{"compound": "orthorhombic Fe3B", "space_group": "Pnma", "method": "r2SCAN meta-GGA", "largest atomic magnetic moment [μB]": 2.67, "saturation magnetization [T]": 2.10, "Fermi-level spin polarization magnitude [%]": 22, "min(E_non-FM) − E_FM [meV per magnetic atom]": 220, "measured": "Fe3B (phase not stated): saturation magnetisation 1.6 T (spontaneous magnetisation, approximate)"}
{"compound": "Heusler SmAu2In", "method": "DFT (PBE)", "modulus of elasticity in shear [GPa]": 20.6, "tensile modulus [GPa]": 57}
{"compound": "TiVAl6", "space_group": "P4/mmm", "method": "DFT (PBE)", "calculated band gap E_g [eV]": 0.0}
{"compound": "K2NaNbO4", "space_group": "P21/m", "method": "r2SCAN meta-GGA", "bulk modulus B [GPa]": 39}
{"compound": "BaB2O3F2", "space_group": "P31m", "method": "an optimally tuned hybrid (PBE-based, with a spin-orbit correction)", "calculated direct–fundamental bandgap difference (optimally tuned hybrid functional) [eV]": 0.13}
{"compound": "CsRuO3", "space_group": "Pmmn", "method": "r2SCAN meta-GGA", "largest atomic magnetic moment [μB]": 1.04, "saturation magnetization [T]": 0.00, "min(E_non-FM) − E_FM [meV per magnetic atom]": -145}
{"compound": "LaBi2Te2F2", "space_group": "R-3m", "method": "r²SCAN+rVV10", "ΔE_f [eV/atom]": -2.0}
{"compound": "Na2OsTaO6", "space_group": "P2_1/c", "method": "r2SCAN meta-GGA", "min(E_non-FM) − E_FM [meV per magnetic atom]": -273}
{"compound": "B33 nickel titanium", "space_group": "Cmcm", "method": "DFT (PBE)", "density ρ [g/cm³]": 6.39, "ΔE vs. competing phases [meV atom⁻¹]": -21, "atomization energy per atom [eV/atom]": 5.43, "total density of states (TDOS) at E_F [per eV per atom]": 0.52, "measured": "TiNi (phase not stated): density 6.45 g/cm³ (55-Nitinol, near-equiatomic)"}
{"compound": "half-Heusler TiPtSn", "method": "DFT (PBE)", "modulus of elasticity in shear [GPa]": 56, "tensile modulus [GPa]": 148}
{"compound": "Cs2CoPd2Se4", "space_group": "Fmmm", "method": "r²SCAN+rVV10", "magnetization M [μB per atom]": 0.0}
{"compound": "Hg2WO4", "space_group": "C2/c", "method": "HSE06 hybrid DFT", "calculated band gap E_g [eV]": 2.7}
{"compound": "RbOH·2H2O", "space_group": "P4mm", "system": "compare: elements", "method": "RPBE", "RPBE equilibrium volume [A^3/atom]": 12.44, "RPBE formation energy [eV/atom]": -1.057, "measured": "RbOH(H2O)2 (phase not stated): formation enthalpy -250.8 kcal/mol (298 K)"}
{"compound": "CsRbO", "space_group": "Pnma", "method": "r²SCAN+rVV10", "average volume per atom [A^3/atom]": 25}
{"compound": "ZnMnFeF6", "space_group": "C2/m", "method": "DFT (PBE)", "average volume per atom [A^3/atom]": 13}
{"compound": "tungsten triiodide (WI3)", "space_group": "P6_3/mcm", "method": "r²SCAN+U", "calculated smallest valence-to-conduction band separation at the same k-point [eV]": 2.97}
{"compound": "boric oxide (B2O3)", "space_group": "Fdd2", "method": "HSE06 hybrid DFT", "average volume per atom [A^3/atom]": 13, "measured": "B2O3 (P3121): volume 9.05 Å³/atom (diffraction)"}
{"compound": "GdOF", "space_group": "Cmcm", "method": "r2SCAN meta-GGA", "density ρ [g/cm³]": 6.54, "ΔE vs. competing phases [meV atom⁻¹]": 137, "atomization energy per atom [eV/atom]": 6.55, "measured": "GdOF (phase not stated): density 7.67 g/cm³"}
{"compound": "MgBe2O3", "space_group": "Cmc2_1", "method": "r2SCAN meta-GGA", "bulk modulus B [GPa]": 186}
{"compound": "HfFeP", "space_group": "P-62m", "system": "no spin", "method": "r2SCAN meta-GGA", "density ρ [g/cm³]": 10.91, "atomization energy per atom [eV/atom]": 5.67, "total density of states (TDOS) at E_F [per eV per atom]": 0.705}
{"compound": "CaFeO2Br", "space_group": "P4mm", "method": "r²SCAN+rVV10", "ΔE_f [eV/atom]": -2.1}
{"compound": "Ca2SeCl2", "space_group": "P-3m1", "method": "r²SCAN+rVV10", "density ρ [g/cm³]": 2.88, "ΔE vs. competing phases [meV atom⁻¹]": 19, "atomization energy per atom [eV/atom]": 4.55}
{"compound": "LiAl(PO4)F", "space_group": "P-1", "method": "r2SCAN meta-GGA", "average volume per atom [A^3/atom]": 10}
{"compound": "Ti3AuN", "space_group": "Pm-3m", "method": "DFT (PBEsol)", "remark": "the magnetic order is undecided", "largest atomic magnetic moment [μB]": 0.10, "saturation magnetization [T]": 0.08, "Fermi-level spin polarization magnitude [%]": 34, "min(E_non-FM) − E_FM [meV per magnetic atom]": 1}